monoclinic Rb4Hg3Sn3F18 (C2/m, no. 12) / r²SCAN+rVV10 with independent particles and HSE06's gap, where absorption reaches 1 per μm (remark: by direct transitions alone, 0.03 eV above the indirect gap) / photon energy at which absorption reaches 1 per μm 3.35 eV
orthorhombic InOCl (Pmmn, no. 59) / DFT-HSE06 / calculated band gap 3.8 eV
tetragonal NaCu2S2 (P4_2/m, no. 84) / r²SCAN+rVV10 / density 3.60 g/cm³ / cohesive energy 3.66 eV/atom / states at Fermi level 0.325 per eV per atom
CsHg2Cl5 (I4/mcm) / r²SCAN+rVV10 / density 4.60 g/cm³ / energy above competing phases 72 meV/atom / cohesive energy 2.29 eV/atom
rhombohedral RaPoO3 (R3c, no. 161) / r²SCAN+rVV10 / formation energy -2.0 eV per atom
hexagonal LaPtCd (P-62m, no. 189) / r²SCAN, from the elastic constants / longitudinal sound speed of a polycrystal 3.49 km/s / shear sound speed of a polycrystal 1.65 km/s / Debye temperature from the elastic constants 192 K
rhombohedral Zr3Be2C4 (R-3m, no. 166) / r²SCAN+rVV10 / width of the hyperbolic range of photon energy 0.00 eV / chroma C* 3 / lightness L* 67 / redness a* 1 / yellowness b* 2 / least plasma energy over polarisations 2.89 eV
Hf2Nb5Pt (P4/mmm) / DFT-r2SCAN / net magnetic moment 0.0 μB per atom
ThCr2Si2-type BaZn2P2 / r²SCAN+rVV10 / volume 21 Å³ per atom [experiment: volume = 21.37 Å³/atom (diffraction)]
orthorhombic Cs2CeS3 (Cmc2_1, no. 36) / r²SCAN+rVV10 / volume 37 Å³ per atom
PdHf2Se6 (C2/m) / r²SCAN+rVV10 / density 7.36 g/cm³ / energy above competing phases 150 meV/atom / cohesive energy 4.77 eV/atom / states at Fermi level 0.43 per eV per atom
YB3O6 (C2/c) / r²SCAN+rVV10, harmonic / lowest optical phonon at Γ (negative if imaginary) by r2SCAN 110 cm⁻¹ / highest phonon at Γ without the LO shift by r2SCAN 1458 cm⁻¹ / lowest phonon among the waves that double the cell (negative if imaginary) by r2SCAN -39 cm⁻¹ / most imaginary phonon (negative, or 0 if there is none) by r2SCAN -39 cm⁻¹ / top of the phonon spectrum by r2SCAN 1589 cm⁻¹
cubic CaMgPb2 (Fm-3m, no. 225), compare: mixture / RPBE against the same mixture / energy in RPBE above the mixture of its competing phases 54 meV per atom
tetragonal Na2Li2TiS4 (I-42m, no. 121) / r²SCAN+rVV10 / density 1.82 g/cm³ / energy above competing phases 44 meV/atom / cohesive energy 4.00 eV/atom
BaLu2F8 (C2/m) / DFT-r2SCAN / density 7.15 g/cm³ / energy above competing phases -17 meV/atom / cohesive energy 5.99 eV/atom
rhombohedral Tl5Se2 (R-3m, no. 166) / DFT-PBEsol / net magnetic moment 0.0 μB per atom
tetragonal KLiZnTe2 (I-4m2, no. 119) / at 0 K, r²SCAN / largest clamped Pockels coefficient r 2.70 pm/V / clamped n³r in the best direction 37.2 pm/V / largest clamped n³r over the permittivity along the field 3.37 pm/V
monoclinic AuBr2F (C2/m, no. 12) / r²SCAN+rVV10 / density 5.41 g/cm³ / energy above competing phases 105 meV/atom / cohesive energy 2.33 eV/atom
orthorhombic RhAsO (Pca2_1, no. 29) / DFT-PBE / density 7.88 g/cm³ / energy above competing phases 28 meV/atom / cohesive energy 4.73 eV/atom
PbGaBr3 (R3c) / DFT-r2SCAN / mean electron effective mass 1.07 electron masses
monoclinic CaPbO2 (C2/c, no. 15) / DFT-r2SCAN / density 7.21 g/cm³ / energy above competing phases 119 meV/atom / cohesive energy 4.76 eV/atom
SnS2 (Pc) / HSE06+D3 / calculated least direct gap 1.46 eV / calculated band gap with spin-orbit coupling 1.46 eV / density 4.54 g/cm³ / energy above competing phases 68 meV/atom [experiment: SnS2 (P-3m1): smallest direct gap = 2.88 eV (optical measurement); SnS2 (hexagonal, P-3m1): band gap = 2.3 eV, density = 4.5 g/cm³]
tetragonal Mn2FeP2 (P-4m2, no. 115) / DFT-r2SCAN / density 5.78 g/cm³ / energy above competing phases 90 meV/atom / cohesive energy 4.03 eV/atom / states at Fermi level 0.34 per eV per atom
rhombohedral BaAg2Au2Sb2 (R-3m, no. 166) / r²SCAN+rVV10 / volume 24 Å³ per atom